{"compound": "Bi4Sc6SeS", "space_group": "C2, monoclinic", "method": "PET-MAD-S 1.6 (machine-learned potential)", "remark": "without LO-TO splitting", "maximum zone-center phonon frequency (no LO-TO splitting) [1/cm]": 238}
{"compound": "FeNi5As", "space_group": "P4/mmm", "method": "PET-OMat-S (machine-learned potential)", "remark": "without LO-TO splitting", "maximum zone-center phonon frequency (no LO-TO splitting) [1/cm]": 293}
{"compound": "CdHgSTe", "space_group": "R3m, rhombohedral", "system": "+1% biaxial strain in the (0001) plane", "method": "SG4", "remark": "without LO-TO splitting", "maximum zone-center phonon frequency (no LO-TO splitting) [1/cm]": 256}
{"compound": "GaCuPd2", "space_group": "P4/mmm, tetragonal", "system": "+1.6% biaxial strain in the (001) plane", "method": "r2SCAN meta-GGA", "remark": "without LO-TO splitting", "maximum zone-center phonon frequency (no LO-TO splitting) [1/cm]": 219}
{"compound": "Ga4Mn3PdY2", "space_group": "P-4m2, tetragonal", "method": "DFT (PBEsol)", "remark": "without LO-TO splitting", "maximum zone-center phonon frequency (no LO-TO splitting) [1/cm]": 282}
{"compound": "HfAgSi2", "space_group": "P4/nmm", "method": "HISS", "remark": "without LO-TO splitting", "maximum zone-center phonon frequency (no LO-TO splitting) [1/cm]": 319}
{"compound": "PbSrK2I6", "space_group": "Fm-3m, cubic", "method": "PET-OMAD-S (machine-learned potential)", "remark": "without LO-TO splitting", "maximum zone-center phonon frequency (no LO-TO splitting) [1/cm]": 135}
{"compound": "LaSO", "space_group": "Cmce", "system": "+3.6% shear strain between [100] and [001]", "method": "DFT (PBEsol)", "remark": "without LO-TO splitting", "maximum zone-center phonon frequency (no LO-TO splitting) [1/cm]": 502, "experiment": "unstrained LaSO (Cmce): highest zone-centre phonon 498 cm⁻¹ (powder, Raman)"}
{"compound": "Zn4Cd2SeTe5", "space_group": "P3m1, trigonal", "method": "r2SCAN meta-GGA", "remark": "without LO-TO splitting", "maximum zone-center phonon frequency (no LO-TO splitting) [1/cm]": 220}
{"compound": "Co3ZrGe4", "space_group": "Pm, monoclinic", "method": "MACE-MPA-0 (machine-learned potential)", "remark": "without LO-TO splitting", "maximum zone-center phonon frequency (no LO-TO splitting) [1/cm]": 277}
{"compound": "palladium monotelluride (PdTe)", "space_group": "Fm-3m, cubic", "system": "+0.5% biaxial strain in the (001) plane", "method": "DFT (PBEsol)", "remark": "without LO-TO splitting", "maximum zone-center phonon frequency (no LO-TO splitting) [1/cm]": 149}
{"compound": "C4H6N4O4", "space_group": "R-3, rhombohedral", "system": "at 6 GPa", "method": "rVV10", "remark": "without LO-TO splitting", "maximum zone-center phonon frequency (no LO-TO splitting) [1/cm]": 3411}